Computed values

Q: What does AM05 give for Sr₃Hf₂SnO₉ in P4/mmm, #123 (remark: doubtful: it includes the strain energy of another functional's geometry)?
A: The formation energy is -3.12 eV per atom.

Q: What does revPBE give for YSc2N3 in P-3m1?
A: The formation energy is -1.88 eV per atom.

Task: estimate the PBEsol result for InGa₄ in P4/nbm, #125.
Answer: formation energy 0.06 eV per atom

Q: What does MACE-MPA-0 (machine-learned potential) give for Au₂Bi₂SnSb in Pmm2, #25 (remark: doubtful: it relaxed to a cell whose proportions differ from the given one's by over 8%)?
A: The formation energy is -0.04 eV per atom.

Q: What does SevenNet-0 (machine-learned potential) give for Co₂NiPtCu₄ in P4mm, #99?
A: The formation energy is 0.04 eV per atom.

Task: estimate the LDA result for epsilon-FeSi in P213.
Answer: formation energy -0.71 eV per atom
When FeSi (P213) is measured, the formation enthalpy is -76.9 kJ/mol, or -0.399 eV/atom (298 K).

Task: estimate the PBEsol result for CoAu₂In₃ in P3m1, #156.
Answer: formation energy 0.15 eV per atom

Task: estimate the LDA result for RuAg in R-3m (remark: doubtful).
Answer: formation energy 0.56 eV per atom

Task: estimate the LDA result for InGa₄Sb₃As₂ in R3m, #160.
Answer: formation energy -0.14 eV per atom

Task: estimate the revPBE result for Sn₃Ge₂Pb in P3m1, #156.
Answer: formation energy 0.15 eV per atom

Q: What does PBEsol give for WReSSe₃ in P3m1, #156 (remark: doubtful: it includes the strain energy of another functional's geometry)?
A: The formation energy is -0.38 eV per atom.

Q: What does SevenNet-0 (machine-learned potential) give for BaCaHf₂O₆ in I4̄2m, #121?
A: The formation energy is -3.38 eV per atom.

Q: What does PBEsol give for Ti₂Pb₃C₃Sn₂ in R3m, #160 (remark: doubtful: it includes the strain energy of another functional's geometry)?
A: The formation energy is 1.07 eV per atom.

Task: estimate the PBEsol result for In₂Ga₄ScAlS₁₂ in P1, #1.
Answer: formation energy -0.80 eV per atom

Task: estimate the r2SCAN+D4 result for InGaTe₂ in R3m, #160 (remark: doubtful: it includes the strain energy of another functional's geometry).
Answer: formation energy -0.41 eV per atom

Task: estimate the LDA result for WReS₂Se₂ in P3m1, #156 (remark: doubtful: it includes the strain energy of another functional's geometry).
Answer: formation energy -0.61 eV per atom

Task: estimate the PBE result for CrFeNi2 in P4mm.
Answer: formation energy 0.03 eV per atom

Q: What does LDA give for a 2D sheet of WSeTe (remark: doubtful: it includes the strain energy of another functional's geometry)?
A: The formation energy is -0.19 eV per atom.

Q: What does PET-MAD-S 1.6 (machine-learned potential) give for TiNb₂N₃ in C2/c, #15?
A: The formation energy is -1.44 eV per atom.

Task: estimate the RPBE result for HgBe₂S₃ in P6₃mc, #186.
Answer: formation energy -0.66 eV per atom

Task: estimate the r²SCAN result for InGa₃P₄ in P3m1, #156.
Answer: formation energy -0.44 eV per atom

Task: estimate the PBE result for Co₄HfZrSi₄ in C2/m, #12 (remark: doubtful: it includes the strain energy of another functional's geometry).
Answer: formation energy -0.76 eV per atom

Q: What does WC give for TiZr₂S₆ in Immm, #71 (remark: doubtful: it includes the strain energy of another functional's geometry)?
A: The formation energy is -1.32 eV per atom.

Task: estimate the PBE result for NbMnSi in P6̄2m, #189 (remark: doubtful: it includes the strain energy of another functional's geometry).
Answer: formation energy -0.57 eV per atom

Task: estimate the LDA result for In₂NP in P3m1, #156.
Answer: formation energy -0.03 eV per atom

Task: estimate the LAK result for CsLaTi₂Se₆ in P6̄m2, #187 (remark: doubtful: it includes the strain energy of another functional's geometry).
Answer: formation energy -1.31 eV per atom

Task: estimate the PBEsol result for V₂NbCN₂ in Pm, #6.
Answer: formation energy -0.87 eV per atom

Task: estimate the MACE-MPA-0 (machine-learned potential) result for Zr2CrN in P63/mmc.
Answer: formation energy -0.59 eV per atom

Task: estimate the LDA result for Cs₃K₂Cl₅ in P4/mmm, #123 (remark: doubtful: it includes the strain energy of another functional's geometry).
Answer: formation energy -2.08 eV per atom

Task: estimate the MACE-MPA-0 (machine-learned potential) result for CoCuPt in P63/mmc.
Answer: formation energy 0.10 eV per atom

Q: What does MACE-MPA-0 (machine-learned potential) give for Pd₃Fe in Pmmn, #59?
A: The formation energy is -0.09 eV per atom.
Measurements on Pd3Fe (Pm-3m) find a formation enthalpy of -63.99 kJ/mol (high-temperature direct synthesis calorimetry).

Task: estimate the rev-vdW-DF2 result for NbCr4C5 in R-3m (remark: doubtful: it includes the strain energy of another functional's geometry).
Answer: formation energy -0.03 eV per atom